First-principles data

[r2SCAN] Ru2RhNi2Ga5 (space group R-3m), -0.5% uniaxial strain along [0001]: lattice constant a = 4.183 Å, lattice constant c = 25.59 Å, density = 9.902 g/cm³, mean distance to the nearest neighbour = 2.509 Å, shortest distance from Ga to its first shell of neighbours = 2.475 Å, longest distance from Ga to its first shell of neighbours = 2.989 Å
[HSE06] InGa5P2As4 (space group Pm, monoclinic), +1.2% equibiaxial strain in (001): lattice constant a = 7.045 Å, lattice constant b = 4.060 Å, lattice constant c = 9.795 Å, density = 4.890 g/cm³, mean distance to the nearest neighbour = 2.439 Å, shortest distance from P to its first shell of neighbours = 2.380 Å
[HSE06] Ba2ZnBi2 (space group Ibam, orthorhombic), under uniaxial strain of -2.4% in the [010] direction: lattice constant a = 7.406 Å, lattice constant b = 14.11 Å, lattice constant c = 7.163 Å, density = 6.727 g/cm³, mean distance to the nearest neighbour = 3.076 Å, shortest distance from Ba to its first shell of neighbours = 3.408 Å; vs lab value: Ba2ZnBi2 (Ibam): a = 7.28, b = 14.325, c = 7.089 Å (200 K, diffraction, on the paper's own axes)
[HSE06] Rb2O8IBr (space group I-4m2, tetragonal), pressurized to 2.5 GPa: lattice constant a = 5.602 Å, lattice constant c = 13.73 Å, density = 3.898 g/cm³, mean distance to the nearest neighbour = 1.877 Å, shortest distance from Rb to its first shell of neighbours = 2.800 Å, longest distance from Rb to its first shell of neighbours = 3.260 Å
[PBEsol] Ni7Au2 (space group P-31m, trigonal): lattice constant a = 4.497 Å, lattice constant c = 6.188 Å, density = 12.33 g/cm³, mean distance to the nearest neighbour = 2.461 Å
[r2SCAN] Zr4N2O5 (space group I4cm, tetragonal), -2% equibiaxial strain in (110): lattice constant a = 10.20 Å, lattice constant c = 9.888 Å, density = 6.115 g/cm³, mean distance to the nearest neighbour = 2.138 Å, shortest distance from O to its first shell of neighbours = 2.119 Å, longest distance from O to its first shell of neighbours = 2.327 Å
[HSE06] β-Ge3N4, +1% equibiaxial strain in (11-20): lattice constant a = 8.071 Å, lattice constant c = 3.105 Å, density = 5.241 g/cm³, mean distance to the nearest neighbour = 1.836 Å, shortest distance from Ge to its first shell of neighbours = 1.831 Å, longest distance from Ge to its first shell of neighbours = 1.848 Å; vs lab value: unstrained Ge3N4 (P63/m): a = 8.038, c = 3.074 Å (powder); unstrained Ge3N4 (hexagonal): density = 5.25 g/cm³ (powder, 298 K)
[r2SCAN] MoAs2 (space group C2/m, monoclinic), -1% equibiaxial strain in (010): lattice constant a = 8.981 Å, lattice constant b = 3.351 Å, lattice constant c = 7.667 Å, density = 8.117 g/cm³, mean distance to the nearest neighbour = 2.533 Å, shortest distance from Mo to its first shell of neighbours = 2.570 Å; vs lab value: MoAs2 (C2/m): a = 9.07, b = 3.3, c = 7.73 Å (powder, X-ray diffraction, on the paper's own axes)
[r2SCAN] HgGaSe2 (space group I4/mcm), at 8 GPa: lattice constant a = 7.386 Å, lattice constant c = 6.148 Å, density = 8.482 g/cm³, mean distance to the nearest neighbour = 2.571 Å, shortest distance from Hg to its first shell of neighbours = 3.074 Å, longest distance from Hg to its first shell of neighbours = 3.125 Å
[PBEsol] Pd3Pt2Ni3 (space group R3m, rhombohedral), pressurized to 8 GPa: lattice constant a = 2.661 Å, lattice constant c = 50.55 Å, density = 14.23 g/cm³, mean distance to the nearest neighbour = 2.567 Å, shortest distance from Pt to its first shell of neighbours = 2.559 Å, longest distance from Pt to its first shell of neighbours = 2.771 Å
[PBEsol] FeCu3C6N6 (space group P-31m), -0.5% biaxial strain in the (11-20) plane: lattice constant a = 6.556 Å, lattice constant c = 6.902 Å, density = 2.576 g/cm³, mean distance to the nearest neighbour = 1.330 Å, shortest distance from Fe to its first shell of neighbours = 1.857 Å, longest distance from Fe to its first shell of neighbours = 1.858 Å
[HSE06] ferroelectric LiTaO3 (space group R3c, rhombohedral), under uniaxial strain of -1% in the [1-100] direction: lattice constant a = 5.103 Å, lattice constant c = 13.82 Å, density = 7.497 g/cm³, mean distance to the nearest neighbour = 1.932 Å, shortest distance from Ta to its first shell of neighbours = 1.907 Å, longest distance from Ta to its first shell of neighbours = 2.069 Å; vs lab value: unstrained LiTaO3 (R3c): a = 5.154, c = 13.784 Å (298 K, melt Ta/Li ratio 1.000); unstrained LiTaO3 (trigonal, R3c): density = 7.45 g/cm³ (single crystal, 298 K)
[HSE06+D3] C6H12N2PdS4 (space group P-1, triclinic): lattice constant a = 6.458 Å, lattice constant b = 7.071 Å, lattice constant c = 7.571 Å, density = 2.015 g/cm³, mean distance to the nearest neighbour = 1.274 Å, shortest distance from Pd to its first shell of neighbours = 2.311 Å; vs lab value: a = 6.482, b = 7.034, c = 7.68 Å (295 K, X-ray diffraction, on the paper's own axes)
[HSE06] MgCu2SiSSe3 (space group Cm, monoclinic), -1.6% equibiaxial strain in (001): lattice constant a = 7.814 Å, lattice constant b = 7.843 Å, lattice constant c = 6.725 Å, density = 4.412 g/cm³, mean distance to the nearest neighbour = 2.276 Å, shortest distance from Cu to its first shell of neighbours = 2.297 Å
[HSE06] K4Cu2AsSb (space group Amm2, orthorhombic), under uniaxial strain of -3% in the [100] direction: lattice constant a = 5.989 Å, lattice constant b = 10.35 Å, lattice constant c = 7.865 Å, density = 3.271 g/cm³, mean distance to the nearest neighbour = 2.908 Å, shortest distance from Sb to its first shell of neighbours = 2.527 Å
[HSE06] Li2ZnBr2I2 (space group P1, triclinic): lattice constant a = 5.961 Å, lattice constant b = 6.063 Å, lattice constant c = 7.401 Å, density = 3.664 g/cm³, mean distance to the nearest neighbour = 2.526 Å, shortest distance from Br to its first shell of neighbours = 2.456 Å
[r2SCAN+D3(BJ)] C4H6I2N2Zn (space group Cmcm, orthorhombic): lattice constant a = 8.641 Å, lattice constant b = 11.05 Å, lattice constant c = 10.61 Å, density = 2.631 g/cm³, mean distance to the nearest neighbour = 1.360 Å, shortest distance from H to its first shell of neighbours = 1.088 Å; vs lab value: a = 8.705, b = 11.391, c = 10.512 Å (220 K, diffraction, on the paper's own axes)
[r2SCAN] Cs3RbK2BiAs (space group P3m1, trigonal): lattice constant a = 6.161 Å, lattice constant c = 11.73 Å, density = 3.644 g/cm³, mean distance to the nearest neighbour = 3.670 Å
[r2SCAN] monoclinic InNbO4, under uniaxial strain of +1.5% in the [010] direction: lattice constant a = 4.827 Å, lattice constant b = 5.891 Å, lattice constant c = 5.146 Å, density = 6.167 g/cm³, mean distance to the nearest neighbour = 1.957 Å, shortest distance from Nb to its first shell of neighbours = 1.887 Å; vs lab value: InNbO4 (P2/c): a = 4.843, b = 5.771, c = 5.149 Å (powder X-ray diffraction at ambient conditions, on the paper's own axes)
[r2SCAN] YAg2Al2 (space group I4/mmm, tetragonal): lattice constant a = 4.192 Å, lattice constant c = 11.38 Å, density = 5.954 g/cm³, mean distance to the nearest neighbour = 2.720 Å
[r2SCAN] NaCl-type HgSe, pressurized to 4.5 GPa: lattice constant a = 5.639 Å, density = 10.36 g/cm³, mean distance to the nearest neighbour = 2.820 Å, shortest distance from Se to its first shell of neighbours = 2.820 Å, longest distance from Se to its first shell of neighbours = 2.820 Å, change in volume = -5.665 %; vs lab value: HgSe (zincblende, F-43m) at ambient pressure: density = 8.27 g/cm³
[PBEsol] CoMnVS4 (space group Cm), spins up-up-down: lattice constant a = 11.59 Å, lattice constant b = 3.152 Å, lattice constant c = 5.632 Å, density = 5.219 g/cm³, mean distance to the nearest neighbour = 2.238 Å
[r2SCAN] YCu7O12 (space group Im-3, cubic): lattice constant a = 7.236 Å, density = 6.361 g/cm³, mean distance to the nearest neighbour = 1.914 Å
[PBEsol] Co3Ga2Ge (space group Cmmm, orthorhombic), FM ordering: lattice constant a = 4.032 Å, lattice constant b = 12.12 Å, lattice constant c = 2.848 Å, density = 9.281 g/cm³, mean distance to the nearest neighbour = 2.439 Å
[PBEsol] Sc4SeTe2 (space group R-3m, rhombohedral), -0.5% equibiaxial strain in (11-20): lattice constant a = 3.812 Å, lattice constant c = 38.82 Å, density = 5.219 g/cm³, mean distance to the nearest neighbour = 2.797 Å, shortest distance from Se to its first shell of neighbours = 2.669 Å, longest distance from Se to its first shell of neighbours = 2.678 Å
[r2SCAN] La5As4Sb (space group I4/mmm, tetragonal), -0.75% equibiaxial strain in (001): lattice constant a = 4.406 Å, lattice constant c = 31.40 Å, density = 6.079 g/cm³, mean distance to the nearest neighbour = 3.088 Å, shortest distance from La to its first shell of neighbours = 3.060 Å, longest distance from La to its first shell of neighbours = 3.256 Å
[PBEsol] Sn3Ge3SeS3Te2 (space group P1, triclinic): lattice constant a = 4.065 Å, lattice constant b = 8.207 Å, lattice constant c = 9.142 Å, density = 5.726 g/cm³, mean distance to the nearest neighbour = 2.673 Å
[PBEsol] Nb2MoIr3Co6 (space group Pmmm, orthorhombic), +1.2% equibiaxial strain in (001): lattice constant a = 3.732 Å, lattice constant b = 3.739 Å, lattice constant c = 10.94 Å, density = 13.19 g/cm³, mean distance to the nearest neighbour = 2.575 Å, shortest distance from Nb to its first shell of neighbours = 2.525 Å
[r2SCAN] MgZn7O8 (space group Cm, monoclinic), +1.6% equibiaxial strain in (100): lattice constant a = 10.42 Å, lattice constant b = 6.593 Å, lattice constant c = 7.514 Å, density = 5.265 g/cm³, mean distance to the nearest neighbour = 1.979 Å, shortest distance from O to its first shell of neighbours = 1.965 Å
[r2SCAN] In5GaP5As (space group P3m1, trigonal): lattice constant a = 4.146 Å, lattice constant c = 20.36 Å, density = 4.786 g/cm³, mean distance to the nearest neighbour = 2.515 Å
[HSE06] InGaO3 (space group P6_1, hexagonal): lattice constant a = 6.039 Å, lattice constant c = 15.21 Å, density = 4.823 g/cm³, mean distance to the nearest neighbour = 1.881 Å, shortest distance from O to its first shell of neighbours = 1.819 Å, longest distance from O to its first shell of neighbours = 1.895 Å
[PBEsol] PdS (space group P6_3/mmc, hexagonal), +2% equibiaxial strain in (0001): lattice constant a = 3.658 Å, lattice constant c = 5.535 Å, density = 7.169 g/cm³, mean distance to the nearest neighbour = 2.525 Å, shortest distance from Pd to its first shell of neighbours = 2.525 Å, longest distance from Pd to its first shell of neighbours = 2.767 Å; vs lab value: unstrained PdS (tetragonal, P42/m): density = 6.728 g/cm³ (single crystal)